First-principles data

Calculations on trigonal Bi2Al2Au5Co (#156) (using the CoAu5In2Bi2 cell parameters) with DFT-r2SCAN yield a calculated electronic band gap of 0.00 eV.
With vdW-DF3-opt2, we obtain for tetragonal ZrS (#129) (under biaxial strain of +1.5% in the (110) plane) a calculated electronic band gap of 0.00 eV. Experiment gives unstrained ZrS (NaCl type, Fm-3m) a band gap of 0 eV (a metal, no gap).
Calculations on cubic PtN2 (#205) (under biaxial strain of -0.5% in the (111) plane) with DFT-HSE06 yield a calculated electronic band gap of 2.69 eV.
Calculations on triclinic CH3F2NOS (#2) (1 GPa) with r2SCAN+D4 yield a calculated electronic band gap of 5.70 eV.
Calculations on monoclinic ZnCuP2O7 (#12) with DFT-r2SCAN (remark: not the ground state) yield a calculated electronic band gap of 0.73 eV.
Calculations on Ti3Si (Cmcm) with DFT-HSE06 yield a calculated electronic band gap of 0.00 eV.
With DFT-HSE06, we obtain for MnCo4Pd4 (I4/mmm) (on the lattice of MnCo4Ni4) a calculated electronic band gap of 0.00 eV.
Calculations on GaAl3P4 (Pmm2) (+1.5% biaxial strain in the (100) plane) with GAM yield a calculated electronic band gap of 2.10 eV.
With DSH, we obtain for FeSi2 (Cmce) a calculated electronic band gap of 1.55 eV. Measurements on FeSi2 (Cmce) find a band gap of 0.85 eV (orthorhombic β, 298 K, direct).
With GW (G₀W₀@HSE06), we obtain for Li2AuTaSe2S2 (Fmm2) (on the lattice of Li2AgTaSe2S2) a calculated electronic band gap of 1.70 eV.
Calculations on monoclinic In3PAsSb (#6) (-2.4% [100] uniaxial strain) with B1WC yield a calculated electronic band gap of 0.32 eV.
Calculations on tetragonal Ni2SrP2 (#139) (under biaxial strain of +1.2% in the (110) plane) with DFT-HSE06 yield a calculated electronic band gap of 0.00 eV. When unstrained Ni2SrP2 (Immm) is measured, the band gap is 0 eV (a metal, no gap).